* Au4 Li1 (Immm): vdW-DF-cx mean atomic volume 16.8 Å³/atom
* Br1 Cl14 P3 (I4/m), -1% [110] uniaxial strain: PET-OMAD-S+D3(BJ) (machine-learned potential) E_strained − E_unstrained 0.060 meV atom⁻¹, uniaxial stress (+ tensile, − compressive) -0.080 GPa
* Pd4CuIn5 (P3m1), on the lattice of Ag4CuIn5: PBEsol calculated VBM–CBM gap 0.00 eV
* Ni2 Np1 Si2 (I4/mmm), biaxial ε∥ = +1.5%, (110) plane: PBEsol (remark: doubtful) E_strained − E_unstrained 4.925 meV atom⁻¹, average in-plane stress (σxx + σyy)/2 (tensile > 0) 3.565 GPa
* N1 O1 Zr3 (R-3): MS0 DOS near EF (about ±0.2 eV) 0.463 states/eV per atom
* Mg1 Nb1 O6 V1 (Cm): HSE06 average distance from the Nb site to its 4 nearest neighbors 1.865 Å
* Ni1 Ta7 (I4/mmm): EAM (force field) mean atomic volume 17.1 Å³/atom
* Pb1 Rh6 Sn1 (Cm): mBEEF calculated VBM–CBM gap 0.00 eV
* As4 Ir1 Rh3 Ti4 (P-43m): PBEsol hole conductivity effective mass (directional harmonic mean) 0.562 m0, VRH shear modulus G 61.83 GPa, aggregate Young's modulus Y (VRH) 166.1 GPa, C11 234.9 GPa, C12 147.2 GPa
* Pt2CuZn (I4/mmm): PBEsol heat of formation -0.36 eV per atom
* TiTaCo2Al4 (Pmm2), +1.5% biaxial strain in the (010) plane: revTPSS DOS near EF (about ±0.2 eV) 0.452 states/eV per atom
* Ge1 O4 Sn1 (I-4): optB86b-vdW mean atomic volume 18.1 Å³/atom
* Ag6 Ge1 O8 S1 (I4_1/amd), under +1.5% shear between [100] and [001]: r2SCAN E_strained − E_unstrained 0.252 meV atom⁻¹, shearing stress (τ) 0.408 GPa
* K2BaIrO4 (I-4m2), +2% biaxial strain in the (001) plane: PBEsol mean atomic volume 17.7 Å³/atom
* C4H6N2O4 (P-1): LDA calculated VBM–CBM gap 3.02 eV
* TiSn2 (Fddd): HSEsol DOS near EF (about ±0.4 eV) 0.477 states/eV per atom
* Se8 Sn3 V1 (P-3m1): rMGGAC DOS near EF (about ±0.4 eV) 0.272 states/eV per atom, spin polarisation of the electronic states near the Fermi level 79.16 %, maximum atom-resolved spin moment 1.704 μ_B
* Ge3 S1 Se2 Sn1 Te1 (Amm2): r2SCAN (remark: doubtful: it includes the strain energy of another functional's geometry) heat of formation -0.15 eV per atom
* Cu5 Pb1 Sn1 (P4/mmm): PBEsol+D3 (remark: doubtful: it includes the strain energy of another functional's geometry) heat of formation 0.17 eV per atom
* C6H10Cl4N4Pd (P-1), at 1.5 GPa: r2SCAN+D3(BJ) mean atomic volume 11.3 Å³/atom
* SrMnBi2 (I-4m2), at 3 GPa: PBEsol mean atomic volume 26.5 Å³/atom; vs experiment: SrMnBi2 (I4/mmm) at ambient pressure: volume 30.32 Å³/atom (diffraction)
* Cl6 Cs1 Ir1 Li1 (P312): PBEsol lattice parameter along the a axis 6.291 Å, length of lattice vector c 7.700 Å, mass per unit volume 3.427 g/cc, avg. NN distance rNN 2.457 Å
* LiYbTe2 (R-3m): PBEsol mean atomic volume 26.7 Å³/atom
* Fe1 V11 (Immm): r2SCAN DOS near EF (about ±0.4 eV) 1.314 states/eV per atom, VRH shear modulus G 39.97 GPa, aggregate Young's modulus Y (VRH) 112.5 GPa, ν (Hill average) 0.408, polycrystalline longitudinal sound velocity 6.229 km s⁻¹, transverse sound velocity vt of the polycrystalline aggregate 2.458 km s⁻¹
* Pd3 S1 Se4 Zr1 (P3m1): rev-vdW-DF2 heat of formation -0.51 eV per atom
* S1 Ta6 Te3 (Amm2): MGGAC (remark: doubtful) DOS near EF (about ±0.2 eV) 0.598 states/eV per atom
* TaSi6CGe6 (Cm): TASK DOS near EF (about ±0.4 eV) 0.251 states/eV per atom
* Cu4ZnHgSn2Se6Te2 (Cm), +3% uniaxial strain along [010]: PBEsol mean atomic volume 25.0 Å³/atom
* Mo1 S8 Sn2 Zr1 (C2/m): r2SCAN mean atomic volume 23.3 Å³/atom
* cubic tin dioxide (Pa-3), under +1.12% shear between [110] and [001]: HSE06 me* 0.19 m0; vs experiment: unstrained SnO2 (P42/mnm): electron mass 0.3 m_e (density-of-states)
* C2 Cl4 N3 P1 (Cmcm): r2SCAN+D3(BJ) (remark: without LO-TO splitting) highest optical phonon frequency at Γ 1540 1/cm
* GaSc2N3 (Cmcm), +3% biaxial strain in the (100) plane: PBEsol mean atomic volume 12.8 Å³/atom